First-principles data

When CaCoS2O8 [C2/m, no. 12] is calculated with PBE0-1/3, the calculated widest gap near the Fermi level is 7.437 eV, the calculated gap between filled and empty levels is 7.437 eV and the largest spin moment on one atom is 2.731 μB.
We ran HSE06 on GaAl2As3 [Pm, no. 6] and found that its calculated widest gap near the Fermi level is 2.090 eV and its calculated gap between filled and empty levels is 2.090 eV.
We ran HSE06 on Hg2InAlCl4 [Cm, no. 8] and found that its calculated widest gap near the Fermi level is 1.532 eV and its calculated gap between filled and empty levels is 1.532 eV.
When Br substituting for Se (site 2 of 3) in ZnIn2SSe3 [P1] (1 in 15) is calculated with LDA, the calculated widest gap near the Fermi level is 0.868 eV and the calculated gap between filled and empty levels is 0.000 eV.
Experiment gives undoped ZnSnP2 (I-42d) a band gap of 1.68 eV. When the Co_Sn defect in chalcopyrite-type ZnSnP2 (1 in 8) is calculated with HSE12 (remark: doubtful), the calculated widest gap near the Fermi level is 1.002 eV.
As measured, undoped Y3CuGeS7 (hexagonal, P63) has a band gap of 2.12 eV (approximate). We ran HISS on the P_S defect (site 3 of 3) in Y3CuGeS7 [P63, no. 173] (1 in 14) and found that its calculated widest gap near the Fermi level is 1.426 eV, its calculated gap between filled and empty levels is 1.131 eV, its net spin moment of the cell is 1 μB and its largest spin moment on one atom is 0.333 μB.
When the Se_I defect (site 2 of 2) in Na5BrI4 [I4/mmm, no. 139] (1 in 12) is calculated with HSE06, the calculated widest gap near the Fermi level is 2.870 eV, the calculated gap between filled and empty levels is 1.428 eV, the net spin moment of the cell is 1 μB and the largest spin moment on one atom is 0.721 μB.
We ran HSE06 on the neutral V_O defect (site 1 of 3) in PdTe2O5 [C2/c, no. 15] (32-atom cell) and found that its calculated widest gap near the Fermi level is 2.316 eV and its calculated gap between filled and empty levels is 2.316 eV.